Simulation summary

1. YKSTe (R3m, #160): LAK calculated smallest direct gap 2.589 eV
2. Na2LiGaI4 (I4/mmm): SCAN calculated smallest direct gap 2.286 eV
3. RbYSTe (R3m): HSE06 hybrid DFT calculated smallest direct gap 2.906 eV, hole mass (harmonic mean over directions) 0.424 m_e
4. Al2AsSb (P3m1, #156), (0001) in-plane biaxial strain of -1%: HSE06 hybrid DFT calculated smallest direct gap 1.042 eV
5. ZrCdSeO6 (P312, #149): evGW0@r2SCAN calculated smallest direct gap 3.831 eV
6. Al2S3 (Imm2), on the lattice of Al2Se3: DFT-LDA calculated smallest direct gap 1.885 eV; vs lab value: unstrained Al2S3 (P61): band gap = 4.1 eV
7. SiGe (P-6m2, #187), +1.2% [0001]/[11-20] shear strain: r2SCAN meta-GGA calculated smallest direct gap 0.968 eV
8. Zn5S3SeTe (R3m, #160), (10-10) in-plane biaxial strain of -1.5%: HSE06 hybrid DFT calculated smallest direct gap 1.178 eV, energy relative to the unstrained cell 3.822 meV/atom, mean in-plane stress, positive in tension -1.853 GPa
9. SrCd2O3 (Immm), on the lattice of SrZn2O3: HSE03 calculated smallest direct gap 2.450 eV
10. Zn2SrBaO2S2 (P3m1, #156): MVS calculated smallest direct gap 3.460 eV
11. Sn3SeS5 (R3), -0.75% uniaxial strain along [11-20]: HSE06+D3(BJ) calculated smallest direct gap 2.176 eV, energy relative to the unstrained cell 0.503 meV/atom, uniaxial stress, positive in tension -0.976 GPa
12. Mo2WS4Te2 (Cm, #8), uniaxially strained by +1% along [010]: HSE06+D3(BJ) calculated smallest direct gap 1.779 eV
13. Mg6TeS5 (Cm): TASK calculated smallest direct gap 4.615 eV
14. Mg4Rb2KCsP4 (I4mm, #107), (100) in-plane biaxial strain of +1%: GW (G0W0 from r2SCAN) calculated smallest direct gap 2.609 eV
15. Ga3InN4 (P-4m2, #115), +2.25% [100] uniaxial strain, lateral dimensions fixed: r2SCAN meta-GGA calculated smallest direct gap 1.051 eV; vs lab value: In0.25Ga0.75N (alloy, wurtzite, P63mc): band gap = 2.71 eV (film, spectroscopic ellipsometry)
16. ZnBeS2 (P-4m2, #115), under biaxial strain of +3% in the (001) plane, other dimensions fixed: PBE0 calculated smallest direct gap 4.948 eV
17. MgPb4Se5 (R-3m, #166): r2SCAN meta-GGA calculated smallest direct gap 0.775 eV
18. CdHg2SeTe2 (Cm, #8), lattice fixed to that of Hg2ZnSeTe2: HSEsol calculated smallest direct gap 0.346 eV
19. Cd2HgBeS4 (R3m, #160): r2SCAN-L calculated smallest direct gap 0.935 eV
20. SrSbS2Cl (C2/m, #12): DFT (PBEsol) calculated smallest direct gap 1.588 eV
21. InSc2N3 (P-3m1, #164), (0001) in-plane biaxial strain of -3.6%: DFT (PBEsol) calculated smallest direct gap 1.719 eV
22. wurtzite-derived Zn2SbN3 (Cmc21, #36): HSE06 hybrid DFT calculated smallest direct gap 1.527 eV; vs lab value: Zn2SbN3 (alloy, P63mc): band gap = 1.55 eV (film, 4.25 K, near-band-edge photoluminescence)
23. Cs2HgClBr3 (Immm), -0.5% biaxial strain in the (100) plane: DD-r2SCANH calculated smallest direct gap 4.359 eV
24. SrTiSi2O7 (Cmcm), -0.75% uniaxial strain along [001]: HSE06 hybrid DFT calculated smallest direct gap 5.895 eV, energy relative to the unstrained cell 0.581 meV/atom, uniaxial stress, positive in tension -1.977 GPa